First-principles data

Within PBEsol, HgZn$_{5}$Se$_{2}$Te$_{4}$ [P3m1] is found to have a lattice parameter along the a axis of 4.241 Å and a cell length c of 20.92 Å.
GeSiN$_{2}$O [Cm] was studied in PBE, where its lattice parameter along the a axis equals 5.674 Å, its unit-cell edge length b equals 9.167 Å and its cell length c equals 5.034 Å.
Within PBE+D3(BJ), PdTa$_{2}$S$_{4}$Se$_{2}$ [C2/m] is found to have a lattice parameter along the a axis of 11.80 Å, a unit-cell edge length b of 3.268 Å, a cell length c of 9.989 Å, a ρ of 7.136 g cm⁻³, an average distance from each atom to its closest neighbor of 2.439 Å and a conventional-cell β of 114.3 deg.
Cu substituting for Mn (CuMn) (site 2 of 2) in ZnMnS$_{2}$ [P3m1] (with 12.5% copper) was studied in PBE, where its lattice parameter along the a axis equals 3.873 Å, its cell length c equals 12.76 Å, its average distance from the impurity site to the 4 nearest atoms equals 2.326 Å and its volumetric strain based on volume per atom equals -2.389 %.
Ni substituting for Cu in MgCuAs [P4/nmm] (1 in 8) was studied in PBE, where its lattice parameter along the a axis equals 4.006 Å, its cell length c equals 6.270 Å, its average distance from the impurity site to the 12 nearest atoms equals 2.720 Å and its volumetric strain based on volume per atom equals -0.986 %.
Within PBEsol, N substituting for O (NO) (next to 1 Si) in W$_{2}$GeSiO$_{8}$ [Cmmm] (with 6.25% nitrogen) is found to have a lattice parameter along the a axis of 6.403 Å, a unit-cell edge length b of 6.588 Å, a cell length c of 5.626 Å, a mean nearest-neighbor distance d$_{NN}$ of the dopant site of 1.766 Å and a volumetric strain based on volume per atom of 0.181 %.
Within PBE, Al substituting for Re (AlRe) in PbRe$_{2}$O$_{6}$ [R$\bar{3}$m] (1 of 6 replaced) is found to have a lattice parameter along the a axis of 10.47 Å, a cell length c of 11.26 Å, an average distance from the impurity site to the 6 nearest atoms of 1.923 Å and a volumetric strain based on volume per atom of -2.582 %.
Within PBE, Hf substituting for Ti in TiTa2NbC4 [R3m] (1 in 4) is found to have a lattice parameter along the a axis of 3.157 Å, a cell length c of 30.95 Å, an average distance from the impurity site to the 6 nearest atoms of 2.259 Å and a volumetric strain based on volume per atom of 1.331 %.
Pb substituting for Al (PbAl) in MnAl$_{2}$Te$_{4}$ [I$\bar{4}$2m] (1 of 8 replaced) was studied in PBE, where its lattice parameter along the a axis equals 6.053 Å, its cell length c equals 12.59 Å, its average distance from the impurity site to the 4 nearest atoms equals 3.005 Å and its volumetric strain based on volume per atom equals 2.439 %.
Within PBEsol, Fe [Fm-3m] (remark: doubtful) is found to have a lattice parameter along the a axis of 3.405 Å, a ρ of 9.395 g cm⁻³, an average distance from each atom to its closest neighbor of 2.408 Å and a mean Fe–neighbor distance (12 nearest neighbors) of 2.408 Å. Experimentally, it has a = 3.59 Å (γ, fcc). Experimentally, Fe (α, Im-3m) has a density of 7.87 g/cm³.
Within PBEsol, O substituting for N (ON) in Ti$_{2}$CN [R$\bar{3}$m] (1 of 7 replaced) is found to have a lattice parameter along the a axis of 3.004 Å, a cell length c of 14.78 Å, an average distance from the impurity site to the 6 nearest atoms of 2.184 Å and a volumetric strain based on volume per atom of 0.259 %.
hexagonal-diamond germanium was studied in PBEsol, where its lattice parameter along the a axis equals 4.006 Å and its cell length c equals 6.610 Å. When Ge (P63/mmc) is measured, a = 3.986, c = 6.577 Å (nanostructure, synchrotron X-ray diffraction).
Ga substituting for Mn (GaMn) in manganese(II) sulfide (MnS) [R$\bar{3}$m] (1 of 14 replaced) was studied in PBEsol, where its lattice parameter along the a axis equals 3.560 Å, its cell length c equals 8.722 Å, its average distance from the impurity site to the 6 nearest atoms equals 2.531 Å and its volumetric strain based on volume per atom equals 0.123 %.
Au substituting for Pd (AuPd) (site 1 of 3) in Pt$_{2}$Pd$_{4}$Si$_{3}$ [Amm2] (1 of 16 replaced) was studied in PBEsol, where its lattice parameter along the a axis equals 3.556 Å, its unit-cell edge length b equals 11.17 Å, its cell length c equals 6.428 Å, its average distance from the impurity site to the 4 nearest atoms equals 2.507 Å and its volumetric strain based on volume per atom equals 0.654 %.
TaTiAl8 [P2/m] was studied in PBE, where its lattice parameter along the a axis equals 5.125 Å, its unit-cell edge length b equals 2.940 Å, its cell length c equals 11.30 Å, its ρ equals 4.386 g cm⁻³, its average distance from each atom to its closest neighbor equals 2.795 Å and its conventional-cell β equals 98.68 deg.
Si$_{5}$C$_{3}$Ge$_{2}$ [I$\bar{4}$m2] was studied in PBEsol, where its lattice parameter along the a axis equals 3.313 Å and its cell length c equals 25.11 Å.